With r2SCANh, we obtain for the (100) surface of orthorhombic SrHfO₃ (Pnma, #62) (d_slab = 11.6 Å) a computed E_g of 4.99 eV. As measured, SrHfO3 (Pnma) has a band gap of 6.1 eV (film, spectroscopic ellipsometry).